DFT results

tricalcium tungstate (Ca3WO6) [No. 148], -1% isotropic strain within the (0001) plane | CHGNet 0.3.0 (machine-learned potential) | volume: 14.3 Å³/atom; vs measured: unstrained Ca3WO6 (P21/c): volume 12.91 Å³/atom (diffraction)